Computed values

At the GGA-PBEsol level, AlGa2As3 [#119] shows a calculated minimum direct band gap of 0.833 eV. According to rev-vdW-DF2, SnZnSCl2 [#63] (under uniaxial strain of +1.6% in the [001] direction, other dimensions fixed) has an energy relative to the unstrained structure of 1.010 meV/atom and a σ (uniaxial, tension positive) of 0.973 GPa. At the MACE-MPA-0 (machine-learned potential) level, La2NiIn4Ge2 [I4/mmm] (remark: without LO-TO splitting) shows a highest-frequency Γ mode without LO–TO splitting of 178 cm^-1. At the GW (G0W0@r2SCAN) level, C16H11IO [#1] shows a calculated minimum direct band gap of 4.101 eV. According to r²SCAN, GeSeO [#144] has a directional harmonic mean hole mass ⟨1/m_h*⟩⁻¹ of 1.009 m0, a G_Hill of 20.56 GPa, an E_VRH of 51.87 GPa, a C11 of 52.92 GPa and a C12 of 22.34 GPa. At the PET-OMat-S (machine-learned potential) level, NbZrSiGe [#47] (-1% (100) biaxial strain) shows an average volume per atom of 17.5 Å^3/atom. At the GGA-PBEsol level, GaZr4B [#124] (under an applied pressure of 10 GPa) shows an average volume per atom of 16.6 Å^3/atom. At the WC level, Ag2MgTeSe4 [#10] shows a density of states within about 0.4 eV of the Fermi energy of 0.327 states/eV per atom. According to v2-sregTM, zinc blende CoN has a density of states within about 0.2 eV of the Fermi energy of 0.745 states/eV per atom and an average Fermi velocity of 4.809 10⁵ m/s. As measured, InAs (wurtzite, P63mc) has a band gap of 0.48 eV (nanostructure, 10 K, polarized photocurrent spectroscopy). At the r2SCAN0 level, wurtzite InAs [#186] shows a calculated electronic band gap of 1.47 eV. At the PET-OMat-S (machine-learned potential) level, IrAl5 [P4/mmm] shows an average volume per atom of 15.7 Å^3/atom. According to r²SCAN, AgCoVNb5 [#25] has a ρ of 8.640 g/cm^3, a mean distance to the closest neighbouring atom of 2.550 Å, an a of 5.084 Å, a b of 5.103 Å, a c-axis length of 5.054 Å and an average of the 12 shortest interatomic distances from the Ag site of 2.857 Å.